Simulation summary

Q: What does WC give for hexagonal YMn6Sn6 (P6/mmm) (uniaxial ε_[0001] = +2.4%, ε⊥ = 0)?
A: The electronic density of states near the Fermi level (within about 0.4 eV) is 0.618 states/eV per atom, the spin polarization near EF is -17.77 % and the largest on-site spin moment is 2.443 μB.
When unstrained YMn6Sn6 (P6/mmm) is measured, the ordered moment is 2.26 μB (single crystal, for Mn, 3 K, saturation magnetization per Mn).

Q: What does DFT (r2SCAN) give for Hf2VN3 (P-3m1) (+2.4% biaxial strain in the (11-20) plane)?
A: The electronic density of states near the Fermi level (within about 0.4 eV) is 0.416 states/eV per atom, the strain-induced change in total energy is 13.06 meV atom⁻¹ and the mean in-plane normal stress in the tension-positive convention is 8.737 GPa.

Q: What does WC give for hexagonal Hf5Si3 (P63/mcm)?
A: The electronic density of states near the Fermi level (within about 0.4 eV) is 0.459 states/eV per atom.

Task: estimate the vdW-DF-cx result for tetragonal MnFe2PdNi8 (P4mm).
Answer: electronic density of states near the Fermi level (within about 0.4 eV) 0.880 states/eV per atom, spin polarization near EF -39.29 % and largest on-site spin moment 3.178 μB

Task: estimate the DFT (r2SCAN) result for magnetite (Fe3O4).
Answer: electronic density of states near the Fermi level (within about 0.4 eV) 0.474 states/eV per atom, spin polarization near EF -71.00 % and largest on-site spin moment 3.841 μB
In experiments on it, the ordered moment is 3.82 μB (for Fe, A site, polarized neutron diffraction).

Q: What does WC give for Mn3Co2Ni7 (P2/m)?
A: The electronic density of states near the Fermi level (within about 0.4 eV) is 1.280 states/eV per atom, the spin polarization near EF is 22.58 % and the largest on-site spin moment is 2.752 μB.

Task: estimate the DFT (PBEsol) result for orthorhombic MnTe (Cmcm) (under uniaxial strain of -1.2% in the [010] direction).
Answer: electronic density of states near the Fermi level (within about 0.4 eV) 0.715 states/eV per atom, largest on-site spin moment 3.415 μB, strain-induced change in total energy 0.765 meV atom⁻¹ and uniaxial tensile stress (negative in compression) -0.795 GPa
Measurements on unstrained MnTe (NiAs type, P63/mmc) find an ordered moment of 5 μB (for Mn).

Task: estimate the DFT (r2SCAN) result for monoclinic HfZr2N3 (C2/m) (Immm ordered phase).
Answer: electronic density of states near the Fermi level (within about 0.4 eV) 0.305 states/eV per atom

Task: estimate the DFT (PBE) result for trigonal Ag5Pb2O6 (P-31m) (under uniaxial strain of -1.2% in the [0001] direction).
Answer: electronic density of states near the Fermi level (within about 0.4 eV) 0.116 states/eV per atom, strain-induced change in total energy 0.871 meV atom⁻¹ and uniaxial tensile stress (negative in compression) -1.407 GPa

Q: What does rev-vdW-DF2 give for trigonal Ta4WN4Cl4 (P3m1) (at 4 GPa)?
A: The electronic density of states near the Fermi level (within about 0.4 eV) is 0.529 states/eV per atom.

Task: estimate the DFT (LDA) result for SnMoSe4 (P-3m1) (at 2 GPa).
Answer: electronic density of states near the Fermi level (within about 0.4 eV) 0.297 states/eV per atom

Q: What does DFT (PBEsol) give for hexagonal TaRuCN (P-6)?
A: The electronic density of states near the Fermi level (within about 0.4 eV) is 0.609 states/eV per atom.

Q: What does DFT (PBE) give for Nb6Fe7 μ phase?
A: The electronic density of states near the Fermi level (within about 0.4 eV) is 1.183 states/eV per atom, the spin polarization near EF is -6.04 % and the largest on-site spin moment is 1.413 μB.

Q: What does DFT (PBE) give for rhombohedral RuCo2Ni2Si10 (R-3m)?
A: The electronic density of states near the Fermi level (within about 0.4 eV) is 0.272 states/eV per atom.

Q: What does DFT (PBE) give for RuCoNi2Ge4 (Pm) (-1.5% biaxial strain in the (001) plane)?
A: The electronic density of states near the Fermi level (within about 0.4 eV) is 0.411 states/eV per atom.

Task: estimate the PW91 result for orthorhombic NbTi3O8 (Pmm2) (+2.4% biaxial strain in (010), no Poisson relaxation) (remark: doubtful).
Answer: electronic density of states near the Fermi level (within about 0.4 eV) 0.344 states/eV per atom